Simulation summary

Within r2SCAN+D3(BJ), BrI5La2 (space group Amm2, orthorhombic) is found to have an effective mass of electrons of 1.53 mₑ. Within DFT (PBEsol), CoNi3Te8 (space group R-3) is found to have a polycrystalline longitudinal sound velocity of 4.408 km s⁻¹, an aggregate shear-wave velocity V_S of 2.435 km s⁻¹ and a Debye temperature from elastic constants of 294.4 K. Within DFT (PBEsol), CuAl2PS2 (space group I-4m2) is found to have a C13 of 71.66 GPa, a C33 of 118.8 GPa, a C44 of 48.57 GPa, a Hill-averaged Poisson ratio of 0.315, a polycrystalline longitudinal sound velocity of 6.685 km s⁻¹ and an aggregate shear-wave velocity V_S of 3.474 km s⁻¹. Within DD-PBE0+SOC, GaIn2Lu2N5 (space group R-3m, rhombohedral) is found to have a theoretical band-gap energy of 1.96 eV. Ga3In2N5 (space group I-4m2, tetragonal) was studied in DFT (PBEsol), where its isotropic shear modulus μ (Hill approximation) equals 77.48 GPa, its Young's modulus E in the Hill approximation equals 200.8 GPa, its C11 equals 294.2 GPa, its C12 equals 61.31 GPa and its C13 equals 133.6 GPa. silicon carbide (space group Cmmm, orthorhombic) was studied in rev-vdW-DF2 (remark: doubtful: the k-mesh, or the interpolation on it, may be too coarse; without LO-TO splitting), where its maximum zone-center phonon frequency (no LO-TO splitting) equals 1411 cm^-1. Measurements on SiC (3-layer polytype, F-43m) find a highest zone-centre phonon of 795 cm⁻¹ (Raman). Au2MgSiTe4 (space group I-4, tetragonal) was studied in PET-OMat-S (machine-learned potential) (remark: without LO-TO splitting), where its maximum zone-center phonon frequency (no LO-TO splitting) equals 311 cm^-1. Ag2GaSe4Y (space group I-4, tetragonal) was studied in HSE06 hybrid DFT (remark: without LO-TO splitting), where its maximum zone-center phonon frequency (no LO-TO splitting) equals 236 cm^-1.